Simulation summary

formula, symmetry, theory, result, experimental value
ScAsO4, "Cmcm, No. 63", r2SCAN meta-GGA, average volume per atom 14 Å^3/atom, -
NbMoB2, Amm2, r2SCAN meta-GGA, average volume per atom 11 Å^3/atom, -
Cs3LuBr6, "R-3, No. 148", r2SCAN0, formation enthalpy -2.2 eV per atom, -
AgFeO2, "Pna2_1, No. 33", GGA-PBE, magnetic moment 0.0 μB/atom, -
K2HgBr4, "Fd-3m, No. 227", HSE06 hybrid DFT, calculated energy band gap 3.4 eV, -
NaLa2TaO6, "P2_1/c, No. 14", r2SCAN+rVV10, volumetric mass density 7.01 g/cm^3; ΔE vs. competing phases -8 meV/atom; cohesive energy 6.90 eV per atom, -
tetragonal scheelite BiVO4, "I4_1/a, No. 88", r2SCAN+rVV10, average volume per atom 13 Å^3/atom, BiVO4 (Pbcn): volume = 13.46 Å³/atom (diffraction)
LiLuPb, "F-43m, No. 216", r2SCAN meta-GGA, formation enthalpy -0.3 eV per atom, -
RbK3S2, "P4mm, No. 99", r2SCAN meta-GGA, average volume per atom 33 Å^3/atom, -
Sr2CuAuAs2, Pmma, HSE06 hybrid DFT, calculated energy band gap 0.2 eV, -
Bi2InO4Cl, P4/mmm, r2SCAN meta-GGA, calculated energy band gap 2.0 eV, -
KYSn, Pnma, r2SCAN meta-GGA, formation enthalpy -0.5 eV per atom, -
TmMg3, R-3m, GGA-PBE, volumetric mass density 4.05 g/cm^3; ΔE vs. competing phases 10 meV/atom; density of states at the Fermi level 0.84 per eV per atom, -
LuTaO4, "P2/c, No. 13", r2SCAN meta-GGA, average volume per atom 14 Å^3/atom, volume = 11.92 Å³/atom (diffraction)
AlVO3, "R3c, No. 161", r2SCAN+rVV10, volumetric mass density 4.53 g/cm^3; ΔE vs. competing phases 58 meV/atom; cohesive energy 6.42 eV per atom, -
Zr3Be5Zn, "Cm, No. 8", r2SCAN meta-GGA, volumetric mass density 4.98 g/cm^3; ΔE vs. competing phases 46 meV/atom; cohesive energy 4.37 eV per atom; density of states at the Fermi level 0.56 per eV per atom, -